Calculations on LiCaAgAl (space group F-43m, No. 216) (under 7.5 GPa) with PBE yield a volume per atom of 17.7 A^3/atom.
Calculations on SrHfZn2 (space group P4/mmm, No. 123) (-1% [001] uniaxial strain) with PBEsol yield a volume per atom of 21.2 A^3/atom.
Calculations on BaPI (space group Cc, No. 9) (under biaxial strain of -2.4% in the (100) plane) with PBEsol yield a volume per atom of 34.2 A^3/atom.
Calculations on NiSe (space group Fm-3m, No. 225) (under biaxial strain of +1% in the (001) plane) with PBEsol yield a volume per atom of 14.9 A^3/atom. As measured, unstrained NiSe (P63/mmc) has a volume of 15.51 Å³/atom (diffraction).
Calculations on MgZnO2 (space group Cm, No. 8) (Cm configuration, 54% heteroatomic pairs) with MACE-MPA-0+D3(BJ) (machine-learned potential) yield a volume per atom of 12.0 A^3/atom.
With PBEsol, we obtain for vuorelainenite (MnV2O4) a volume per atom of 10.6 A^3/atom. Experiment gives MnV2O4 (Fd-3m) a volume of 11.04 Å³/atom (diffraction).
Calculations on ZnSnSSe (space group P3m1, No. 156) with PBE (remark: doubtful: it relaxed to a cell whose proportions differ from the given one's by over 8%) yield a volume per atom of 29.6 A^3/atom.
Calculations on Cs2VW5O18 (space group Cmmm, No. 65) with PBE+U yield a volume per atom of 14.5 A^3/atom.
With PBE, we obtain for CaSrZr2O6 (space group Cmmm) a volume per atom of 13.9 A^3/atom.
With PBEsol, we obtain for Cs4HfSnCl12 (space group R-3m, No. 166) a volume per atom of 30.7 A^3/atom.
Calculations on In2GaAs3 (space group I-4m2, No. 119) (under biaxial strain of -1.2% in the (001) plane) with PBE+D4 yield a volume per atom of 26.5 A^3/atom.
Calculations on YHg (space group Pm-3m, No. 221) with PBE yield a volume per atom of 25.9 A^3/atom. As measured, it has a volume of 24.96 Å³/atom (diffraction).
With PBE+D3(BJ), we obtain for ZrSn4S8Se2 (space group P3m1) a volume per atom of 23.0 A^3/atom.
Calculations on BaSrHf2O6 (space group Fm-3m, No. 225) with PET-OMat-S (machine-learned potential) yield a volume per atom of 14.5 A^3/atom.
With PBEsol, we obtain for SnSi3Ge4 (space group Amm2, No. 38) (under biaxial strain of +2.4% in the (001) plane) a volume per atom of 23.5 A^3/atom.
With LDA, we obtain for SnGe2Si3N8 (space group C2/m) (+2.4% uniaxial strain along [100]) a volume per atom of 9.8 A^3/atom.